Within DFT (r2SCAN), Ti3Sn in Fm-3m is found to have a computed bandgap of 0.0 eV.
Li2BeH4 in P2_1/c was studied in DFT (r2SCAN), where its average volume per atom equals 8 Å³ per atom. In the lab, it shows a volume of 8.76 Å³/atom (293 K, diffraction).
Gd3CHSe2 in P6_3/mmc was studied in DFT (PBE), where its formation enthalpy equals -1.2 eV per atom.
Within r²SCAN+rVV10, In(OH)3 in Cc is found to have an average volume per atom of 9 Å³ per atom.
ScMg2Ni in Cmcm was studied in DFT (PBE), where its ρ equals 3.28 g/cc, its E_hull (compound itself excluded from the hull) equals 44 meV atom⁻¹, its cohesive energy per atom equals 3.18 eV per atom and its density of states at the Fermi level equals 0.76 per eV per atom.
CoV2O4 in Fd-3m was studied in DFT (r2SCAN), where its ρ equals 5.14 g/cc, its E_hull (compound itself excluded from the hull) equals 14 meV atom⁻¹, its cohesive energy per atom equals 5.89 eV per atom and its density of states at the Fermi level equals 0.57 per eV per atom. Experiment gives it a density of 5.02 g/cm³ (spinel, X-ray density).
Within DFT (r2SCAN), CsV2OS2 in P4/mmm is found to have a formation enthalpy of -1.8 eV per atom.
Within HSEsol, BaGeTeO6 in P312 is found to have an average volume per atom of 14 Å³ per atom.
Cs2CuSb in Cmcm (start: r²SCAN) was studied in G₀W₀@r²SCAN, where its smallest direct quasiparticle gap from G0W0 on top of r2SCAN equals 2.00 eV and its energy difference between the lowest direct and fundamental quasiparticle gaps (G₀W₀, r²SCAN starting point) equals 0.00 eV.
KHg2 in Fmmm was studied in DFT (r2SCAN), where its magnetization M equals 0.0 μB/atom.
K2Mn5Cl12 in P-1 was studied in r²SCAN+U+rVV10, where its ρ equals 2.52 g/cc and its E_hull (compound itself excluded from the hull) equals 25 meV atom⁻¹.
Within DFT (r2SCAN), LaC9 in P-3m1 is found to have an average volume per atom of 11 Å³ per atom.